Q: What does r2SCAN+rVV10 give for La2MgSnTe6 (space group #14)?
A: The magnetic moment is 0.00 μB per atom.

Q: What does r²SCAN give for the (11-24) surface of YCoSi (space group P63/mmc)?
A: The specific surface energy is 1.47 J/m2.

Q: What does r²SCAN give for Mo3TcC2 (space group Pc)?
A: The compression modulus is 310 GPa.

Task: estimate the r2SCAN+U result for K2Ba2Cu5Ti5F36 (space group P-1).
Answer: heat of formation -3.12 eV per atom

Task: estimate the r2SCAN+rVV10 result for MoCr2Mn2 (space group #139).
Answer: mass per unit volume 7.58 g cm⁻³, decomposition energy (negative if stable) 92 meV per atom, cohesive energy 3.99 eV per atom and density of states at the Fermi level 0.43 per eV per atom

Q: What does r2SCAN+rVV10 give for MgZn2Be2Te5 (space group #122)?
A: The calculated smallest direct band-gap energy E_g,dir is 2.41 eV.

Task: estimate the r2SCAN+rVV10 result for HfZrSnO5 (space group #62).
Answer: calculated E_gap 1.85 eV

Task: estimate the r2SCAN+rVV10 result for GeTeSe (space group #12).
Answer: volume 32.3 Å3/atom

Task: estimate the the relaxation of a second structure type (r2SCAN) result for CdF2 (space group #136).
Answer: calculated Kohn–Sham gap shift on going to the fluorite phase 0.22 eV and (V_fluorite − V_initial)/V_initial -14.5 %

Q: What does r²SCAN give for Cu2Ga2O5 (space group #2)?
A: The maximum local magnetic moment is 0.63 μ_B, the net magnetization is 0.00 T and the energy advantage of parallel spin alignment over the best alternative arrangement is -13 meV per magnetic atom.

Q: What does PET-OMat, harmonic, on a structure that the potential relaxed and DFT didn't give for Cu2TiO4 (space group #10)?
A: The lowest Γ-point optical phonon frequency from a machine-learned potential (negative if imaginary) is -107 1/cm, the MLIP highest zone-center phonon frequency without the non-analytical correction is 812 1/cm, the phonon ω_min over cell-doubling q (ML potential, < 0 if imaginary) is -113 1/cm, the most negative phonon frequency (MLIP, 0 if no imaginary modes) is -113 1/cm and the maximum phonon frequency (machine-learning potential) is 870 1/cm.

Task: estimate the r²SCAN result for CuCo2Se2 (space group #115).
Answer: magnetic moment 0.00 μB per atom

Task: estimate the r²SCAN result for LiScZr5S8 (space group #144).
Answer: mass per unit volume 4.56 g cm⁻³, decomposition energy (negative if stable) 16 meV per atom, cohesive energy 5.72 eV per atom and density of states at the Fermi level 0.08 per eV per atom

Q: What does r²SCAN give for the (11-20) face of FeNi3Ge4 (space group #146)?
A: The specific surface energy is 0.78 J/m2.

Task: estimate the r2SCANh result for Mg2ZnO3 (space group R3m).
Answer: heat of formation -2.47 eV per atom

Task: estimate the r²SCAN result for Sc2MnAlB2 (space group #8).
Answer: shear modulus μ 66 GPa and modulus of elasticity in tension 161 GPa

Q: What does r2SCAN+rVV10 give for SiAs2Se7 (space group P1)?
A: The heat of formation is -0.18 eV per atom.

Task: estimate the r²SCAN result for In3Ti2N5 (space group #143).
Answer: mass per unit volume 6.40 g cm⁻³, decomposition energy (negative if stable) 92 meV per atom, cohesive energy 4.81 eV per atom and density of states at the Fermi level 0.20 per eV per atom

Task: estimate the r2SCAN+U result for BaNiTiO4 (space group I4/mmm).
Answer: heat of formation -2.75 eV per atom

Task: estimate the r2SCAN+rVV10 result for GaSn3S7 (space group R-3).
Answer: heat of formation -0.52 eV per atom

Q: What does r²SCAN give for beta-NiS?
A: The compression modulus is 74 GPa.
Experimentally, it has a bulk modulus of 111 GPa (single crystal, single-crystal X-ray diffraction to 34.7 GPa).

Task: estimate the r²SCAN result for ZrGaSi2 (space group #63).
Answer: heat of formation -0.47 eV per atom

Q: What does r2SCAN+rVV10 give for Mo5Se8 (space group #160) (remark: the magnetic order is undecided)?
A: The maximum local magnetic moment is 0.62 μ_B, the net magnetization is 0.03 T, the absolute value of the spin polarization at E_F is 12 % and the energy advantage of parallel spin alignment over the best alternative arrangement is 3.4 meV per magnetic atom.

Task: estimate the r²SCAN result for WB6 (space group #167).
Answer: mass per unit volume 7.44 g cm⁻³, decomposition energy (negative if stable) 80 meV per atom, cohesive energy 6.54 eV per atom and density of states at the Fermi level 0.17 per eV per atom